## orthorhombic TiNbN₂ [Pmm2]
DFT (PBEsol) results
remark: without LO-TO splitting
highest phonon wavenumber at q = 0 (without LO–TO splitting): 581 1/cm

## orthorhombic carborundum [Imm2]
SevenNet-0 (machine-learned potential) results
frequency of the lowest Γ-point optical mode (negative values denote imaginary frequencies): 222.8 1/cm

## rhombohedral AlGa₃O₆ [R3]
DFT (PBE) results
remark: without LO-TO splitting
highest phonon wavenumber at q = 0 (without LO–TO splitting): 664 1/cm

## CuAu-ordered InGaP2 [P-4m2]
SevenNet-0 (machine-learned potential) results
volume: 23.5 Å³ per atom

## FeNi2ReO6 [R3]
PBE+U results
highest spin moment of any atom: 4.160 μB

## Ba2ScCoO5 [Imma]
PBE+U results
lattice parameter along the a axis: 5.944 angstrom
unit-cell edge length b: 15.60 angstrom
unit-cell edge length c: 6.018 angstrom

## hexagonal WTiSe₂Te₂ [P6̄m2], (0001) in-plane biaxial strain of +1%
rev-vdW-DF2 results
volume: 23.9 Å³ per atom

## trigonal WCoCu [P3₁12]
BLYP results
volume: 13.3 Å³ per atom

## monoclinic Ga₂AlN₃ [Cc]
PBE0@PBE results
calculated E_g^dir: 4.242 eV
lab value: Ga2AlN3 (alloy, P63mc): band gap = 4.09 eV (film, photoluminescence peak)

## AlB2-type ScB2 [P6/mmm]
DFT (PBEsol) results
volume: 9.8 Å³ per atom
lab value: volume = 10.08 Å³/atom (diffraction)

## tetragonal TaNbIr₂ [P4/mmm]
optB88-vdW results
formation enthalpy: -0.59 eV/atom

## CaCu5-type LaCo₅, (112̄0) in-plane biaxial strain of +1.2%
DFT (PBEsol) results
mean density of states in a window of roughly ±0.2 eV centred on E_F: 1.557 states/eV per atom
spin polarization around the Fermi energy: -79.67 %
highest spin moment of any atom: 1.461 μB
strain energy per atom: 1.548 meV atom⁻¹
mean in-plane normal stress in the tension-positive convention: 1.815 GPa
lab value: unstrained LaCo5 (P6/mmm): ordered moment = 1.76 μB (for Co, 293 K, time-of-flight neutron powder diffraction)

## LiInO2 [I41/amd], +2% uniaxial strain along [001]
DFT-LDA results
strain energy per atom: 0.600 meV atom⁻¹
σ (uniaxial, tension positive): 1.167 GPa

## diamond-cubic germanium [Fd3̄m]
GFN1-xTB (tight binding) results
volume: 24.4 Å³ per atom
lab value: volume = 22.63 Å³/atom (298 K, diffraction)

## tetragonal CsGeFI₂ [P4/mmm]
DFT (PBEsol) results
second-order elastic constant C13: 15.68 GPa
second-order elastic constant C33: 72.44 GPa
second-order elastic constant C44: 14.58 GPa
polycrystalline Poisson's ratio ν (Hill average): 0.273
longitudinal sound speed in the polycrystalline material: 3.172 km s⁻¹
S-wave velocity of the polycrystalline material: 1.773 km s⁻¹

## cubic Laves phase MgCu₂, at 5 GPa
SevenNet-l3i5 (machine-learned potential) results
remark: without LO-TO splitting
highest phonon wavenumber at q = 0 (without LO–TO splitting): 346 1/cm

## Mo2CoNiSi8 [P2/m], at 8 GPa
MACE-MPA-0 (machine-learned potential) results
volume: 13.5 Å³ per atom

## cubic Ta₆AuCu [Pm3̄]
SevenNet-l3i5 (machine-learned potential) results
volume: 17.6 Å³ per atom

## orthorhombic arsenic [Cmce]
PBE+D3(BJ) results
lattice parameter along the a axis: 3.746 angstrom
unit-cell edge length b: 10.85 angstrom
unit-cell edge length c: 4.267 angstrom
ρ: 5.741 g cm⁻³
average nearest-neighbor distance: 2.494 angstrom
shortest As–neighbor distance in the first coordination shell: 2.494 angstrom
lab value: a = 3.64, b = 11.09, c = 4.46 Å (orthorhombic black-phosphorus type, X-ray diffraction, on the paper's own axes), density = 5.577 g/cm³ (arsenolamprite, calculated from X-ray cell)

## NbW3Se8 [P-6m2]
DFT-LDA results
remark: doubtful: it includes the strain energy of another functional's geometry
formation enthalpy: -0.65 eV/atom

## zinc blende SiGe
DFT (PBEsol) results
ρ: 3.937 g cm⁻³
average nearest-neighbor distance: 2.398 angstrom
lattice parameter along the a axis: 5.539 angstrom
closest interatomic contact involving silicon: 2.398 angstrom

## zinc blende indium monoarsenide [F4̄3m]
DFT (PBEsol) results
remark: doubtful: it includes the strain energy of another functional's geometry
total energy per atom referenced to the wurtzite (B4) structure: -8.47 meV atom⁻¹

## tetragonal manganese gallium nitride [P4/mmm], under biaxial strain of +3% in the (001) plane, other dimensions fixed
DFT (PBEsol) results
remark: not the ground state; doubtful: the cells may be in different spin or electronic states, so their differences needn't come from the stated change
mean density of states in a window of roughly ±0.4 eV centred on E_F: 0.905 states/eV per atom
highest spin moment of any atom: 1.852 μB
strain energy per atom: 23.91 meV atom⁻¹
mean in-plane normal stress in the tension-positive convention: 10.38 GPa
lab value: unstrained Mn3GaN (cubic, Pm-3m): ordered moment = 2.34 μB (for Mn, 4.2 K)

## trigonal BiAsS₂ [P3m1]
vdW-DF-cx results
formation enthalpy: -0.26 eV/atom

## hexagonal W₄MoN₅ [P6̄m2], uniaxially strained by +1% along [0001], zero transverse strain
MACE-MPA-0 (machine-learned potential) results
strain energy per atom: 2.879 meV atom⁻¹
σ (uniaxial, tension positive): 9.208 GPa

## HgSTe4 [Pmmn]
PET-MAD-S 1.6 (machine-learned potential) results
volume: 32.1 Å³ per atom

## cubic SrTiO3 [Pm-3m], -1% biaxial strain in the (001) plane
GW (G0W0 from LDA) results
calculated band gap: 3.47 eV
lab value: unstrained SrTiO3 (Pm-3m): band gap = 3.2 eV (298 K)

## Nb2CN [R-3m]
SevenNet-0 (machine-learned potential) results
volume: 11.3 Å³ per atom

## orthorhombic AuCu₃O₈ [Amm2], at 2 GPa
DFT-LDA results
remark: doubtful: it relaxed to a cell whose proportions differ from the given one's by over 8%
mean density of states in a window of roughly ±0.4 eV centred on E_F: 0.655 states/eV per atom

## trigonal GeSi₃ [P3m1], (0001) in-plane biaxial strain of +1.2%
DFT (PBE) results
remark: doubtful
electron effective mass m*: 0.28 m_e

## rutile-type tungsten(IV) oxide
PET-OMAD-S (machine-learned potential) results
second-order elastic constant C44: 127.5 GPa
polycrystalline Poisson's ratio ν (Hill average): 0.296

## monoclinic lanthanum scandium oxide [C2/m], (100) in-plane biaxial strain of -1.5%
r2SCAN meta-GGA results
hole conductivity effective mass (directional harmonic mean): 1.669 m_e
strain energy per atom: 5.018 meV atom⁻¹
mean in-plane normal stress in the tension-positive convention: -3.167 GPa